DFT results

We ran PBEsol on YRhF6 in R-3 (remark: doubtful) and found that its Poisson's ratio (Voigt–Reuss–Hill average) is -0.064 and its directionally averaged hole effective mass (harmonic mean) is 4.699 mₑ.
We ran PBEsol on Mn2FeSi in Pmmm (remark: doubtful) and found that its Poisson's ratio (Voigt–Reuss–Hill average) is 0.271, its isotropic aggregate VP is 7.348 km s⁻¹, its isotropic aggregate VS is 4.117 km s⁻¹ and its Debye temperature derived from elastic moduli is 620.6 K.
When HfRuRhAl in F4̄3m, #216 is calculated with r2SCAN, the Poisson's ratio (Voigt–Reuss–Hill average) is 0.268, the isotropic aggregate VP is 5.775 km s⁻¹, the isotropic aggregate VS is 3.253 km s⁻¹ and the Debye temperature derived from elastic moduli is 436.1 K.
When MgZrCu₄ in F4̄3m, #216 is calculated with PBEsol, the Poisson's ratio (Voigt–Reuss–Hill average) is 0.292, the isotropic aggregate VP is 5.447 km s⁻¹, the isotropic aggregate VS is 2.950 km s⁻¹ and the Debye temperature derived from elastic moduli is 405.8 K.
When La3TlC in Pm-3m is calculated with PBEsol, the Poisson's ratio (Voigt–Reuss–Hill average) is 0.246, the isotropic aggregate VP is 3.797 km s⁻¹, the isotropic aggregate VS is 2.204 km s⁻¹ and the Debye temperature derived from elastic moduli is 241.3 K.
In experiments on BaO (Fm-3m), the Poisson's ratio is 0.297 (isotropic average of measured elastic constants), the longitudinal speed of sound is 4.523 km/s (rock salt, 298 K, adiabatic, Hill average of single-crystal constants, ultrasonic pulse), the transverse speed of sound is 2.43 km/s (rock salt, 298 K, adiabatic, Hill average of single-crystal constants, ultrasonic pulse) and the Debye temperature is 291 K (NaCl type, from elastic constants). We ran LDA on NaCl-type barium monoxide and found that its Poisson's ratio (Voigt–Reuss–Hill average) is 0.296, its isotropic aggregate VP is 4.737 km s⁻¹, its isotropic aggregate VS is 2.549 km s⁻¹ and its Debye temperature derived from elastic moduli is 310.4 K.
When MgHfIrGa in F-43m is calculated with LDA, the Poisson's ratio (Voigt–Reuss–Hill average) is 0.351.
We ran PBEsol on rock-salt rubidium hydride and found that its Poisson's ratio (Voigt–Reuss–Hill average) is 0.206, its isotropic aggregate VP is 2.991 km s⁻¹, its isotropic aggregate VS is 1.819 km s⁻¹ and its Debye temperature derived from elastic moduli is 201.9 K.
When V3Ru in Pm-3n is calculated with r2SCAN, the Poisson's ratio (Voigt–Reuss–Hill average) is 0.332, the isotropic aggregate VP is 6.772 km s⁻¹, the isotropic aggregate VS is 3.395 km s⁻¹ and the Debye temperature derived from elastic moduli is 477.4 K.
When V₆RuCo in Pm3̄, #200 is calculated with PBEsol, the Poisson's ratio (Voigt–Reuss–Hill average) is 0.304, the isotropic aggregate VP is 7.018 km s⁻¹, the isotropic aggregate VS is 3.726 km s⁻¹ and the Debye temperature derived from elastic moduli is 532.2 K.
We ran PBEsol on Ba₂ZrSnO₆ in Fm3̄m, #225 and found that its Poisson's ratio (Voigt–Reuss–Hill average) is 0.251, its isotropic aggregate VP is 6.531 km s⁻¹, its isotropic aggregate VS is 3.767 km s⁻¹ and its Debye temperature derived from elastic moduli is 512.6 K.
We ran PBEsol on TaMoPt₂ in Cmmm, #65 and found that its Poisson's ratio (Voigt–Reuss–Hill average) is 0.284, its isotropic aggregate VP is 5.160 km s⁻¹, its isotropic aggregate VS is 2.836 km s⁻¹ and its Debye temperature derived from elastic moduli is 378.3 K.
When Ti₆In₂O in Fm3̄m, #225 is calculated with r2SCAN, the Poisson's ratio (Voigt–Reuss–Hill average) is 0.310, the isotropic aggregate VP is 5.926 km s⁻¹, the isotropic aggregate VS is 3.111 km s⁻¹ and the Debye temperature derived from elastic moduli is 410.1 K.
When zinc-blende magnesium selenide in F4̄3m, #216 is calculated with r2SCAN, the Poisson's ratio (Voigt–Reuss–Hill average) is 0.340, the isotropic aggregate VP is 4.770 km s⁻¹, the isotropic aggregate VS is 2.347 km s⁻¹ and the Debye temperature derived from elastic moduli is 264.2 K.
We ran PBEsol on LaYRhCu in Amm2, #38 and found that its Poisson's ratio (Voigt–Reuss–Hill average) is 0.354, its isotropic aggregate VP is 3.892 km s⁻¹, its isotropic aggregate VS is 1.850 km s⁻¹ and its Debye temperature derived from elastic moduli is 221.8 K.
When Rb₂CaCdF₆ in Fm3̄m, #225 is calculated with PBEsol, the Poisson's ratio (Voigt–Reuss–Hill average) is 0.306, the isotropic aggregate VP is 4.657 km s⁻¹, the isotropic aggregate VS is 2.463 km s⁻¹ and the Debye temperature derived from elastic moduli is 316.9 K.
Experiment gives TiC (Fm-3m) a Poisson's ratio of 0.191 (NaCl type, 293 K), a longitudinal speed of sound of 10.12 km/s (ceramic, ultrasonic pulse-echo), a transverse speed of sound of 6.1 km/s (ceramic, 96% dense, pulse-echo ultrasonic) and a Debye temperature of 940 K (from elastic constants). We ran r2SCAN on rock-salt titanium monocarbide in Fm3̄m, #225 and found that its Poisson's ratio (Voigt–Reuss–Hill average) is 0.204, its isotropic aggregate VP is 10.31 km s⁻¹, its isotropic aggregate VS is 6.283 km s⁻¹ and its Debye temperature derived from elastic moduli is 953.6 K.
We ran PBEsol on PdPbF₆ in R3̄, #148 (remark: doubtful: two programs disagree under PBEsol) and found that its Poisson's ratio (Voigt–Reuss–Hill average) is 0.085.
We ran PBEsol on NbRuRhCu in Pmmm and found that its Poisson's ratio (Voigt–Reuss–Hill average) is 0.316, its isotropic aggregate VP is 6.016 km s⁻¹, its isotropic aggregate VS is 3.122 km s⁻¹ and its Debye temperature derived from elastic moduli is 433.8 K.
When LiMgPtAs in F4̄3m, #216 is calculated with HSE06, the Poisson's ratio (Voigt–Reuss–Hill average) is 0.378.
Experiment gives TiRu2Ge (Fm-3m) a Debye temperature of 487 K (polycrystal, calorimetric, low-temperature heat capacity). We ran PBEsol on full-Heusler TiRu₂Ge and found that its Poisson's ratio (Voigt–Reuss–Hill average) is 0.285, its isotropic aggregate VP is 6.547 km s⁻¹, its isotropic aggregate VS is 3.592 km s⁻¹ and its Debye temperature derived from elastic moduli is 499.6 K.
We ran PBEsol on zinc-blende SiGe in F-43m (at 1.5 GPa) and found that its Poisson's ratio (Voigt–Reuss–Hill average) is 0.228, its isotropic aggregate VP is 6.422 km s⁻¹, its isotropic aggregate VS is 3.811 km s⁻¹ and its Debye temperature derived from elastic moduli is 456.4 K.
When CoRu₇ in Fm3̄m, #225 is calculated with HISS, the Poisson's ratio (Voigt–Reuss–Hill average) is 0.234, the isotropic aggregate VP is 7.374 km s⁻¹, the isotropic aggregate VS is 4.343 km s⁻¹ and the Debye temperature derived from elastic moduli is 613.7 K.
When MgZrZnSn in Pmmm is calculated with PBEsol, the Poisson's ratio (Voigt–Reuss–Hill average) is 0.232, the isotropic aggregate VP is 5.005 km s⁻¹, the isotropic aggregate VS is 2.958 km s⁻¹ and the Debye temperature derived from elastic moduli is 364.8 K.